Formula & Symmetry & System & Method & Remark & Result & experiment \\
\hline
sphalerite zinc(II) selenide & - & -0.5% [110] uniaxial strain & PET-OMat-S (machine-learned potential) & - & atomic volume 23.6 Å3/atom & unstrained ZnSe (F-43m): volume = 22.76 Å³/atom (diffraction) \\
dimanganese arsenide (Mn$_2$As) & P4/nmm & +3% [100] uniaxial strain & PBEsol+SOC & - & total magnetic moment per atom 2.00 μ_B/atom & - \\
AlNaO$_4$Sn & I$\bar{4}$ & - & DFT (PBEsol) & - & atomic volume 15.6 Å3/atom & - \\
Ti2CoN & Cmcm & - & OFR2 & doubtful: it includes the strain energy of another functional's geometry & enthalpy of formation -1.09 eV/atom & - \\
BeSe$_2$Zn & I$\bar{4}$2d & - & SG4 & - & average high-frequency dielectric constant 6.771; directionally averaged long-wavelength refractive index 2.602; Δn (n$_e$ − n$_o$) -0.037 & - \\
Mg$_2$N$_2$Sr & P$\bar{3}$m1 & +2% biaxial (0001) strain at constant perpendicular cell length & r2SCAN0 & - & computed minimum direct energy gap 3.827 eV; E(ε) − E(0) 8.744 meV atom⁻¹; mean in-plane normal stress in the tension-positive convention 4.922 GPa & - \\
calcium thioaluminate (CaAl$_2$S$_4$) & I422 & - & HISS & - & single-crystal elastic constant C13 19.77 GPa; single-crystal elastic constant C33 153.6 GPa; single-crystal elastic constant C44 26.65 GPa; polycrystalline Poisson's ratio ν (Hill average) 0.260; polycrystalline P-wave velocity 5.645 km s⁻¹; transverse wave speed c$_T$ in a polycrystalline solid 3.214 km s⁻¹ & - \\
ordered Ga$_{0.2}$Al$_{0.8}$P$_{0.2}$As$_{0.8}$ & Imm2 & at 6 GPa & PET-OMAD-S (machine-learned potential) & without LO-TO splitting & ω$_{max}$(Γ) 462 cm-1 & - \\
Ag2YBiTe4 & P2/m & on the lattice of Na2YBiTe4 & HSE06 hybrid DFT & - & computed E$_{gap}$ 0.56 eV & - \\
SiTa & Pnma & - & MACE-MPA-0 (machine-learned potential) & - & enthalpy of formation -0.44 eV/atom & - \\
ordered Zn$_{0.5}$Hg$_{0.5}$Se$_{0.25}$Te$_{0.75}$ & P3m1 & - & DFT-LDA & without LO-TO splitting & ω$_{max}$(Γ) 196 cm-1 & - \\
Sc3VRu4 & P4/mmm & - & DFT (PBEsol) & - & near-Fermi-level density of states (DOS, window half-width ≈ 0.2 eV) 0.510 states/eV per atom; isotropic shear modulus μ (Hill approximation) 79.00 GPa; polycrystalline Young's modulus (Hill) 206.7 GPa; single-crystal elastic constant C11 338.5 GPa; single-crystal elastic constant C12 104.2 GPa; single-crystal elastic constant C13 108.2 GPa & - \\
NiAuSn2 & P-3m1 & - & DFT (PBEsol) & - & softest optical mode frequency at q = 0 (negative if unstable) 89.45 cm-1 & - \\
AuBa$_2$Si & R3m & - & DFT (PBEsol) & - & bulk modulus B 16 GPa & - \\
ordered LiMg$_{0.5}$Zn$_{0.25}$Cd$_{0.25}$As & I$\bar{4}$2m & - & DFT-LDA & - & electron effective mass m* 0.10 m₀ & - \\
AlMo$_2$Ti & F$\bar{4}$3m & - & HSE06 hybrid DFT & - & near-Fermi-level density of states (DOS, window half-width ≈ 0.2 eV) 0.852 states/eV per atom; ⟨v$_F$⟩ 3.078 10⁵ m/s & - \\